Calculated properties

We ran r2SCAN on hexagonal As1 Cr1 Ni1 (No. 189) and found that its computed band gap Eg is 0.00 eV.

As measured, Sc2O3 (cubic, Ia-3) has a band gap of 6.0 eV. We ran HSE06 on rhombohedral scandia (No. 148) and found that its computed band gap Eg is 5.94 eV.

In experiments on NaNbO3 (perovskite, Pbcm), the band gap is 3.3 eV. We ran GW (G0W0 from PBE) on NaNbO3 (Amm2) and found that its computed band gap Eg is 3.48 eV.

Measurements on unstrained Sb2S3 (antimonite, Pnma) find a band gap of 1.7 eV. We ran PBE0@PBE on monoclinic antimony sulfide (No. 12) (under uniaxial strain of -1.5% in the [100] direction) and found that its computed band gap Eg is 1.97 eV.

When WSSe (P3m1) is measured, the optical gap is 1.84 eV (film, 1 layer, photoluminescence band centre). When WSSe (P3m1) is calculated with GFN1-xTB (tight binding), the computed band gap Eg is 0.74 eV.

When BN (h-BN, P63/mmc) is measured, the band gap is 6.1 eV. We ran GW (G0W0 from PBE) on rock-salt boron nitride and found that its computed band gap Eg is 1.54 eV.

We ran HSE06 on In3AlP2N2 (Imm2) (remark: doubtful: the step to a band edge, which was taken from another method's bands, may not hold here) and found that its computed band gap Eg is 0.00 eV.

We ran GW (G0W0 from PBE) on orthorhombic Ca3 F8 Zn1 (No. 65) and found that its computed band gap Eg is 8.36 eV.